Compound, Space group, Case, Theory, Remark, Result, experimental value
MnFe2, Fmmm, ε_biax = +0.8% in the (001) plane, MEAM (force field), -, cell volume per atom 12.0 Å³ per atom, -
Zr4MoCo, I422, -, r2SCAN, -, reflectance at 589 nm 61.82 %; refractive index at 589 nm 3.203; imaginary part of the refractive index at 589 nm 3.987; refractive index at 193 nm 1.072; imaginary part of the refractive index at 193 nm 2.426, -
C20H16Br2, P-1, at 3 GPa, HSE06+D3, doubtful, orientationally averaged effective hole mass (harmonic average) 2.980 m_e, -
CBr4 phase II, -, at a pressure of 4 GPa, r²SCAN+D3(BJ), -, cell parameter a 19.71 Å; b 10.91 Å; lattice constant c 19.29 Å; ρ_calc 4.610 g/cc; average nearest-neighbor distance 1.932 Å; minimum first-shell distance around C 1.927 Å, CBr4 (C2/c) at ambient pressure: density 3.42 g/cm³
AsSb2S4, R-3m, -, optB86b-vdW, -, density of states within about 0.2 eV of the Fermi energy 0.350 states/eV per atom, -
GaB5P6, P3m1, +1.5% biaxial strain in the (10-10) plane, GFN1-xTB (tight binding), doubtful: the gap is so narrow that the bands may be crossed or inverted, theoretical lowest direct bandgap 0.195 eV, -
Gd3Ag3Si2Ge, P-62m, -, PBEsol, -, "speed of sound (shear waves, polycrystal) 2.510 km/s; θD^el 306.4 K", -
Fe5B2Si, I4/mcm, -, PBEsol, -, cell volume per atom 9.5 Å³ per atom, -
Lu3O4At, P4/mmm, -, HSE06, -, cell volume per atom 17.7 Å³ per atom, -
Zn2GeVP4, I-4, -, SevenNet-0 (machine-learned potential), -, min. optical phonon freq. at Γ (imag. as negative) 72.15 1/cm, -
LaPdZn2Si, Imm2, -, PBEsol, -, cell volume per atom 18.3 Å³ per atom, -
ZrNbCN, Pmma, -, LAK, -, density of states within about 0.2 eV of the Fermi energy 0.220 states/eV per atom, -
Ba2TiO2S2, P21/m, -, r2SCAN, -, formation energy from the elements -2.77 eV atom⁻¹, -
LaScP2, R-3m, -, r²SCAN+rVV10, -, theoretical band gap 0.00 eV, -
Ca3La6BC2Sn3, C2/m, -, r2SCAN, -, density of states within about 0.4 eV of the Fermi energy 0.435 states/eV per atom, -
Ba2Pb4TiO8, I4/mmm, -, DD-r²SCANH, -, strong-absorption edge at α = 10 × 10⁴ cm⁻¹ 2.788 eV; reflectance at 589 nm 22.44 %; refractive index at 589 nm 2.794; imaginary part of the refractive index at 589 nm 0.124; refractive index at 193 nm 1.913; imaginary part of the refractive index at 193 nm 1.331, -
nickeline (NiAs), P63/mmc, ε_biax = -1.5% in the (10-10) plane, PBEsol, -, density of states within about 0.2 eV of the Fermi energy 0.574 states/eV per atom; avg. Fermi velocity vF 5.374 10⁵ m/s; ΔE vs. the undeformed cell 3.422 meV atom⁻¹; average in-plane stress (σxx + σyy)/2 (tensile > 0) -2.720 GPa, -
RuB, P-6m2, "[11-20] axis strained by +1.6%, remaining dimensions unchanged", PET-OMAD-S (machine-learned potential), -, ΔE vs. the undeformed cell 3.620 meV atom⁻¹; σ_uniaxial (tensile > 0) 7.337 GPa, -
Na3CrBr6, P-31c, -, PBEsol, -, K0 17 GPa, -
CS14, R-3m, ε_biax = +3% in the (0001) plane, HSE06+D3, -, cell volume per atom 29.1 Å³ per atom, unstrained CS14 (R-3m): volume 25.30 Å³/atom (diffraction)
V2Pt2S6TeSe, P1, ↑↓↑↓ spin stacking of (001) planes, HSE06+D3(BJ), -, cell volume per atom 18.3 Å³ per atom, -
Cd2Zn4S2TeSe3, Cm, "[001] axis strained by +2%, remaining dimensions unchanged", LDA, -, theoretical lowest direct bandgap 0.561 eV, -
Rb2LiMnH6, P-3m1, -, PET-OMat-S (machine-learned potential), -, min. optical phonon freq. at Γ (imag. as negative) 44.31 1/cm, -
SbGaF6, R-3, -, AM05, doubtful, orientationally averaged effective hole mass (harmonic average) 2.180 m_e, -
MoCo3Si4, R3, "+3% biaxial strain in the (10-10) plane, other dimensions held", r2SCAN, -, density of states within about 0.2 eV of the Fermi energy 0.709 states/eV per atom; average in-plane stress (σxx + σyy)/2 (tensile > 0) 12.29 GPa, -
Ca2V3O8, C2/m, -, PBEsol, doubtful: a reported test of magnetic order or of stability may not show what is said of it, net spin moment 0.08 μB/atom, -
Ta3Pd2, I4/mmm, +1.5% biaxial strain in the (100) plane, LAK, -, density of states within about 0.2 eV of the Fermi energy 0.656 states/eV per atom, -
coronene (C24H12), -, at a pressure of 4 GPa, HSE06+D3, -, maximum distance from C to its first-shell neighbors 1.414 Å; dilatation ΔV/V -16.35 %, -
Zr2Mo3WO16, P1, ε_biax = +1% in the (001) plane, r2SCAN, -, maximum distance from W to its first-shell neighbors 2.059 Å; strain perpendicular to the (001) plane -0.704 %, -
KNaNb2Se6, Cmm2, -, MACE-MPA-0 (machine-learned potential), -, K0 24 GPa, -
C4H8N2S2, C2/c, -, HSE06+D3, -, minimum first-shell distance around S 1.801 Å; maximum distance from S to its first-shell neighbors 1.846 Å, -
InGaB2P4, P1, -, HSE06, -, theoretical band gap 0.95 eV, -